## Lu2Rh3Pt (R-3m)
DFT-PBEsol results
formation energy: -0.82 eV/atom

## Th$_{2}$(CN$_{2}$)N$_{2}$ (No. 64)
DFT-PBEsol results
crystal density: 8.89 g/cc

## LiCa$_{2}$OsH$_{6}$ (No. 225)
DFT-r2SCAN results
net magnetization: 0.00 μ_B/atom

## NaSrCu$_{2}$P$_{2}$ (No. 164)
DFT-r2SCAN results
net magnetization: 0.00 μ_B/atom

## ZrBr$_{2}$Cl$_{2}$ (No. 65)
the Bethe-Salpeter equation (on r²SCAN's bands) results
lowest singlet exciton binding energy from the Bethe–Salpeter equation: 0.850 eV
energy offset ΔE of the lowest optically bright exciton from the lowest singlet state: 280 meV
first bright exciton's total oscillator strength: 0.12 per nm³
oscillator strength f of the lowest-energy bright exciton, maximized over light polarization: 0.4 per nm³
exciton singlet–triplet splitting: 32.2 meV

## CsSnP (P63mc)
DFT-HSE06 results
computed min. direct gap: 1.02 eV

## YAlSi (P63/mmc)
DFT-PBEsol results
phonon-limited resistivity along the most conductive direction at room temperature: 19.96 μΩ cm
maximum-to-minimum directional resistivity ratio: 1.47
phonon-limited electrical resistivity at 77 K from the Ziman formula: 2.88 μΩ cm
phonon-limited temperature coefficient of resistivity α (300 K): 0.39 % per K
τ$_{Drude}$(300 K): 31.6 fs
PBEsol plasma energy: 2.63 eV

## CaNi$_{2}$Si (No. 194)
DFT-r2SCAN results
net magnetization: 0.00 μ_B/atom

## Hg$_{3}$Zn$_{4}$ (No. 166)
DFT-r2SCAN results
net magnetization: 0.00 μ_B/atom

## ThAsS (P4/nmm)
r²SCAN+rVV10, for the best-conducting or the mean polarisation results
remark: above a zero of ε1 at 2.27 eV that is too damped to count
energy ħω_pl of the lowest plasma resonance (highest-conductivity or mean polarisation): 17.79 eV

## ZrCu$_{2}$ (No. 191)
a learned potential, quasi-harmonic to first order, on a structure that the potential relaxed and DFT didn't results
average linear thermal expansion coefficient at room temperature (machine-learning potential): 16.5 ppm/°C
MLIP-predicted mode-averaged Gruneisen parameter at room temperature: 2.31
constant-volume temperature derivative of pressure at room temperature from a machine-learned force field: 6.02 MPa/K
linear thermal expansion coefficient along the a axis at room temperature from a machine-learning potential: 2.6 ppm/°C
b-axis CTE at room temperature (ML potential): 2.6 ppm/°C
thermal expansion coefficient along the c axis at room temperature from a machine-learned potential: 44.2 ppm/°C

## farringtonite Mg3(PO4)2 (P21/c)
DFT-r2SCAN results
average volume per atom: 12.2 Å³ per atom
lab value: volume 10.99 Å³/atom (diffraction)

## Ga$_{2}$GeO$_{5}$ (No. 15)
Boltzmann equation in r²SCAN results
isotropic average of the lattice thermal conductivity tensor at room temperature (Boltzmann transport, r2SCAN meta-GGA): 7.26 W/mK

## SrPd2H3 (I4/mmm)
DFT-r2SCAN results
average volume per atom: 11.9 Å³ per atom

## MgSiO$_{3}$ ilmenite
DFT-r2SCAN results
crystal density: 3.81 g/cc
decomposition energy ΔE$_{d}$ (compound minus competing phases): 109 meV atom⁻¹
cohesion energy: 5.94 eV/atom
lab value: density 3.81 g/cm³ (ilmenite)

## Lu2ZrF10 (P21)
DFT-r2SCAN results
computed min. direct gap: 6.12 eV